{"compound": "tetragonal Al2Cu4ZnZr", "space_group": "No. 123", "method": "MACE-MPA-0 (machine-learned potential)", "atomic volume [Å^3/atom]": 14.4}
{"compound": "orthorhombic CaLaNi", "space_group": "No. 63", "method": "BEEF-vdW", "ΔE_f [eV atom⁻¹]": -0.24}
{"compound": "PbMnF6", "space_group": "R-3", "method": "SevenNet-0 (machine-learned potential)", "lowest optical phonon frequency at Γ (imaginary shown as negative) [1/cm]": 72.43}
{"compound": "monoclinic AsHSr", "space_group": "No. 11", "system": "+1.6% biaxial strain in the (010) plane, other dimensions held", "method": "r2SCAN", "remark": "doubtful: the cell may not be fully relaxed; without LO-TO splitting", "highest Γ-point phonon frequency [1/cm]": 2003}
{"compound": "trigonal Al3As2BN2", "space_group": "No. 156", "method": "LDA", "ΔE_f [eV atom⁻¹]": -0.10}
{"compound": "rhombohedral As2BaLi4", "space_group": "No. 166", "method": "AM05", "ΔE_f [eV atom⁻¹]": -0.87}
{"compound": "trigonal C3NbSiW", "space_group": "No. 156", "method": "LDA", "atomic volume [Å^3/atom]": 12.0}
{"compound": "monoclinic CdHgSe3Zn", "space_group": "No. 9", "system": "+1% uniaxial strain along [010]", "method": "PET-OMat-S (machine-learned potential)", "remark": "without LO-TO splitting", "highest Γ-point phonon frequency [1/cm]": 192}
{"compound": "zinc-blende GaSb", "space_group": "F-43m", "system": "+1% biaxial strain in the (001) plane", "method": "PBEsol", "atomic volume [Å^3/atom]": 28.8}
{"compound": "trigonal CSi3", "space_group": "No. 156", "system": "at 12 GPa", "method": "r2SCAN", "remark": "doubtful: the cell's symmetry or starting geometry may have kept it from a lower structure", "density of states N(E) averaged over approximately E_F ± 0.4 eV [states/eV per atom]": 0.301}
{"compound": "monoclinic Al5Ti", "space_group": "No. 12", "method": "EAM (force field)", "atomic volume [Å^3/atom]": 17.0}
{"compound": "tetragonal Pd4Se", "space_group": "No. 114", "system": "+3.6% uniaxial strain along [001]", "method": "OFR2", "atomic volume [Å^3/atom]": 15.6}
{"compound": "monoclinic GdOSn", "space_group": "No. 12", "method": "HSE06", "maximum site-projected spin moment [Bohr magnetons]": 6.934}
{"compound": "GePb2Te3", "space_group": "P-3m1", "system": "at 4 GPa", "method": "r2SCAN", "remark": "without LO-TO splitting", "highest Γ-point phonon frequency [1/cm]": 153}
{"compound": "tetragonal Al5NP4", "space_group": "No. 82", "method": "PBEsol", "remark": "without LO-TO splitting", "highest Γ-point phonon frequency [1/cm]": 587}
{"compound": "monoclinic NTaV2", "space_group": "No. 12", "method": "HSE06", "remark": "without LO-TO splitting", "highest Γ-point phonon frequency [1/cm]": 731}
{"compound": "monoclinic Bi2RbS4Tl", "space_group": "No. 5", "method": "HSE06", "mean bond length between the Tl site and its 6 nearest neighbours [Å]": 3.315}
{"compound": "orthorhombic BeS2Te2Zn3", "space_group": "No. 38", "method": "EV93", "effective mass of electrons [mₑ]": 0.25}
{"compound": "SnC2N4", "space_group": "Pn-3m", "method": "GLLB-SC", "remark": "doubtful", "directional harmonic mean hole mass ⟨1/m_h*⟩⁻¹ [mₑ]": 3.195}
{"compound": "trigonal GeS6TiZr", "space_group": "No. 156", "method": "HSE06+D3(BJ)", "bulk modulus B [GPa]": 48}
{"compound": "orthorhombic CdSeTe3Zn3", "space_group": "No. 38", "system": "+1% biaxial strain in the (010) plane", "method": "Stillinger-Weber (force field)", "ΔE vs. the undeformed cell [meV atom⁻¹]": 1.604, "average in-plane stress (σ_xx + σ_yy)/2 (tensile > 0) [GPa]": 0.917}
{"compound": "MgAu2SiSSe3", "space_group": "Cm", "method": "r2SCAN+D4", "computed minimum direct band gap [eV]": 0.942}
{"compound": "tetragonal AgGaPt2", "space_group": "No. 139", "method": "PBEsol", "lowest optical phonon frequency at Γ (imaginary shown as negative) [1/cm]": 94.50}
{"compound": "hexagonal Fe3Ge2Sn", "space_group": "No. 191", "method": "HSE06", "lowest optical phonon frequency at Γ (imaginary shown as negative) [1/cm]": 57.56}
{"compound": "3R-gallium monoselenide", "system": "-0.8% uniaxial strain along [11-20]", "method": "BEEF-vdW", "atomic volume [Å^3/atom]": 27.2, "observed": "unstrained GaSe (P63/mmc): volume 24.13 Å³/atom (diffraction)"}
{"compound": "orthorhombic B2NiY", "space_group": "No. 38", "system": "at 2 GPa", "method": "HSE06", "density of states N(E) averaged over approximately E_F ± 0.2 eV [states/eV per atom]": 0.360, "Fermi-surface average of v_F [10⁵ m/s]": 3.922}
{"compound": "monoclinic Al3GaS4Se2", "space_group": "No. 8", "system": "on the lattice of Al3InS4Se2", "method": "LDA", "computed band-gap energy [eV]": 2.19}
{"compound": "Ba2Ga2TaNbO10", "space_group": "P-1", "system": "+2.4% biaxial strain in the (001) plane, other dimensions held", "method": "DD-r2SCANH+SOC", "computed band-gap energy [eV]": 5.50}
{"compound": "10H-carborundum", "space_group": "No. 156", "system": "at 8 GPa", "method": "r2SCAN", "atomic volume [Å^3/atom]": 10.0, "observed": "SiC (P3m1) at ambient pressure: volume 10.34 Å³/atom (diffraction)"}
{"compound": "cubic NiP4Rh3Ru4", "space_group": "No. 215", "method": "PBEsol", "ΔE_f [eV atom⁻¹]": -0.57}
{"compound": "tetragonal H2SSr2", "space_group": "No. 139", "method": "r2SCAN", "remark": "doubtful", "directional harmonic mean hole mass ⟨1/m_h*⟩⁻¹ [mₑ]": 1.257}
{"compound": "YbCo2", "space_group": "I41/amd", "method": "HSE06", "magnetic moment per atom [μB per atom]": 0.96}